Lattice constant c: calculated and measured

### LaGeI (P-3m1)
| source | value | notes |
|---|---|---|
| r2SCAN+D3(BJ) | 11.69 Å | calculated |
| experiment | 11.835 Å | - |

### Ba3SrTa2O9 (P63/m)
| source | value | notes |
|---|---|---|
| HSE | 15.52 Å | calculated |
| r²SCAN | 15.46 Å | calculated |
| experiment | 15.336 Å | diffraction |

### NdCo2As2 (I4/mmm)
| source | value | notes |
|---|---|---|
| GGA-PBEsol | 10.25 Å | calculated |
| experiment | 10.078 Å | 295 K, powder X-ray diffraction |

### LaPd2In (P63/mmc)
| source | value | notes |
|---|---|---|
| r²SCAN | 9.388 Å | calculated |
| GGA-PBEsol | 9.214 Å | calculated |
| experiment | 9.362 Å | powder X-ray diffraction |
| experiment | 9.354 Å | 293 K, diffraction |

### YCoIn5 (P4/mmm)
| source | value | notes |
|---|---|---|
| r²SCAN | 7.454 Å | calculated |
| experiment | 7.433 Å | - |

### NiAs-type MnSe
| source | value | notes |
|---|---|---|
| GGA-PBE | 6.169 Å | calculated |
| experiment | 6.3 Å | NiAs type, powder, 4.2 K, neutron diffraction |

### InGaS3 (P61)
| source | value | notes |
|---|---|---|
| HSE | 18.14 Å | calculated |
| r²SCAN | 18.06 Å | calculated |
| experiment | 17.929 Å | single crystal, 100 K, single-crystal X-ray diffraction |

### YAgSn (P63mc)
| source | value | notes |
|---|---|---|
| r²SCAN | 7.446 Å | calculated |
| GGA-PBEsol | 7.296 Å | calculated |
| experiment | 7.372 Å | polycrystal, X-ray diffraction |

### Yb5Si3 (P63/mcm)
| source | value | notes |
|---|---|---|
| r²SCAN | 6.418 Å | calculated |
| experiment | 6.276 Å | Mn5Si3 type |
| experiment | 6.19 Å | Mn5Si3 type |

### SrCu4As2 (R-3m)
| source | value | notes |
|---|---|---|
| r²SCAN | 23.61 Å | calculated |
| GGA-PBE | 23.73 Å | calculated |
| experiment | 23.452 Å | diffraction |

### Mg3Au (P-3c1)
| source | value | notes |
|---|---|---|
| GGA-PBE | 8.573 Å | calculated |
| experiment | 8.46 Å | diffraction |
| experiment | 8.488 Å | diffraction |

### MgAuGa (P-62m)
| source | value | notes |
|---|---|---|
| GGA-PBEsol | 3.05 Å | calculated |
| r²SCAN | 3.386 Å | calculated |
| experiment | 3.374 Å | 296 K, diffraction |